| formula | space group | system | expt. | method | result |
|---|---|---|---|---|---|
| ZrS2 | P63mc | - | - | vdW-DF-C09 | volume 21.8 Å³ per atom |
| Mg3HgS2Se2 | R3m, No. 160 | - | - | LDA | lowest optical phonon at the zone centre (negative if imaginary) 27.22 cm⁻¹ |
| ZrWNb2 | Fm-3m, No. 225 | - | - | MACE-MPA-0 (machine-learned potential) | lowest optical phonon at the zone centre (negative if imaginary) 99.57 cm⁻¹ |
| SrPdBi2O6 | R3, No. 146 | - | - | r2SCAN | mean electron effective mass 1.17 electron masses |
| AlNbO4 | F-43m, No. 216 | at 2 GPa | - | PBEsol | calculated smallest direct gap 5.232 eV |
| ordered In2.5Ga0.5S4 | I-4, No. 82 | -1% [110] uniaxial strain | - | r2SCAN | volume 23.3 Å³ per atom |
| SnGeSi6 | P-42m | +1.2% biaxial strain in the (001) plane | - | PBEsol | volume 22.2 Å³ per atom |
| MgZn4Se2STe2 | Cm, No. 8 | - | - | HSE06 | density 4.786 g/cm³; mean distance to the nearest neighbour 2.474 Å; lattice constant a 13.78 Å; lattice constant b 4.160 Å; lattice constant c 10.20 Å; β of the conventional cell 119.8 ° |
| RbAuH2 | R-3m, No. 166 | - | - | PBEsol | lowest optical phonon at the zone centre (negative if imaginary) 55.32 cm⁻¹; mean electronic relative permittivity 2.977; long-wavelength refractive index (mean over directions) 1.725; birefringence (extraordinary less ordinary index) 0.087 |
| Sc2Cu3In2 | R-3m, No. 166 | - | - | N12 | volume 18.0 Å³ per atom |
| Ga3P2As | P3m1, No. 156 | biaxially strained by -3% in the (0001) plane | - | r2SCAN | lattice constant a 3.787 Å; lattice constant c 9.691 Å; density 4.774 g/cm³; mean distance to the nearest neighbour 2.342 Å; shortest distance from As to its first shell of neighbours 2.373 Å; longest distance from As to its first shell of neighbours 2.440 Å |
| Cs2TiF4Cl2 | C2/m | at 3 GPa | - | PBEsol | lattice constant a 10.46 Å; lattice constant b 6.692 Å; lattice constant c 6.693 Å; density 4.258 g/cm³; mean distance to the nearest neighbour 2.251 Å; shortest distance from Ti to its first shell of neighbours 1.858 Å |
| ordered Ta0.5Nb0.5C | P-6m2, No. 187 | - | - | rMS-RPBEl | volume 13.1 Å³ per atom |
| CuGeAsTe | R3m, No. 160 | lattice parameters set to CuSiAsTe values | - | PBEsol | calculated band gap 0.00 eV |
| Nb2PtAl3 | Cmmm | +2% biaxial strain in the (001) plane | - | r2SCAN | lattice constant a 3.708 Å; lattice constant b 12.51 Å; lattice constant c 4.173 Å; density 7.923 g/cm³; mean distance to the nearest neighbour 2.758 Å; shortest distance from Pt to its first shell of neighbours 2.729 Å |
| AlB2-type MgB2 | P6/mmm | - | plasma energy 6.3 eV (in the basal plane, 295 K, ellipsometry and reflectivity), plasma energy 6.3 eV (roughly, along c, from the spectral weight below 1.7 eV, at room temperature, by ellipsometry and reflectivity, on a single crystal) | PBEsol | density of states within about 0.4 eV of the Fermi level 0.228 states/eV per atom; Drude plasma energy (mean over directions) 7.154 eV; Drude plasma energy (in the basal plane) 7.269 eV; Drude plasma energy (along c) 6.919 eV; resistivity times mean free path, ρλ (mean over directions) 8.892 10⁻¹⁶ Ω m²; resistivity times mean free path, ρλ (in the basal plane) 8.306 10⁻¹⁶ Ω m² |